LuBiO3 [Pnma]
functional: r²SCAN+D3(BJ)
volume: 14.3 Å^3/atom

LuKO₂ [P6₃/mmc, hexagonal]
functional: HSE06
volume: 15.4 Å^3/atom

Bi₂UY [P4/mmm, tetragonal]
functional: PBEsol
volume: 30.3 Å^3/atom

ScAgCr2O8 [I-4m2]
functional: PET-MAD-S 1.6 (machine-learned potential)
volume: 12.4 Å^3/atom

ZnHgTe₂ [I4̄2d, tetragonal]
functional: PET-OMat-S (machine-learned potential)
volume: 33.0 Å^3/atom

Cu₃AlTi [R3m, rhombohedral]
functional: EAM (force field)
volume: 14.2 Å^3/atom

ZnNiPtHf [I4̄m2, tetragonal]
functional: PBEsol
volume: 14.6 Å^3/atom

Zn₃MgGe₂Si₂O₁₂ [P1, triclinic]
functional: r2SCAN
volume: 11.2 Å^3/atom

HfTi2Ru6Fe3C3 [C2/m]
functional: r2SCAN
volume: 12.2 Å^3/atom

InHf₄MgN₂ [P6̄m2, hexagonal]
functional: r2SCAN
volume: 17.0 Å^3/atom

SnPd₅Mg₆ [Immm, orthorhombic]
functional: PBEsol
volume: 16.5 Å^3/atom

Ag₃Y₃Si₂Ge [P6̄2m, hexagonal]
functional: PBEsol
volume: 19.5 Å^3/atom

LiKS [P6₃/mmc, hexagonal]
functional: PET-OMat-S (machine-learned potential)
volume: 23.2 Å^3/atom

Cu3Ag3Sn2 [Pmm2]
functional: PBEsol
volume: 16.1 Å^3/atom

Sn₂NbS₆ [C2/m, monoclinic]
functional: rVV10
volume: 22.9 Å^3/atom

SnRaLi₂Se₄ [I4̄2m, tetragonal]
functional: HSE06
volume: 28.1 Å^3/atom

MgKSbBr₆ [P312, trigonal]
functional: PBEsol
volume: 34.3 Å^3/atom

CoVMn₂Mo₂ [C2/m, monoclinic]
functional: HSE06
volume: 12.3 Å^3/atom

MnCoLa₂O₆ [P2₁/c, monoclinic]
functional: r2SCAN
volume: 11.7 Å^3/atom

hcp Ca
functional: PBEsol
volume: 40.7 Å^3/atom
measured: Ca (Fm-3m): volume = 43.63 Å³/atom (299 K, diffraction)

MoTa₂ [P4/mmm, tetragonal]
functional: PBEsol
volume: 16.8 Å^3/atom

ZnPdPtSc [I4̄m2, tetragonal]
functional: PBEsol
volume: 15.3 Å^3/atom

Zn4N2HF [F222]
functional: MS1
volume: 11.0 Å^3/atom

Ba2LiAg3In4 [P-4m2]
functional: PBEsol
volume: 26.0 Å^3/atom